| Compound | Symmetry | Case | Theory | Theoretical E_gap [eV] | measured |
|---|---|---|---|---|---|
| cubic ReO3 | - | at 6 gigapascals | HSEsol | 0.00 | ReO3 (Pm-3m) at ambient pressure: band gap = 0 eV (a metal, no gap) |
| Na3AuS2 | R-3c | - | r²SCAN | 2.85 | - |
| Rh2PdZn3 | P4/mmm | at 12 gigapascals | HSE06 | 0.00 | - |
| LiTaRuGe | F-43m | - | Hartree-Fock | 6.47 | - |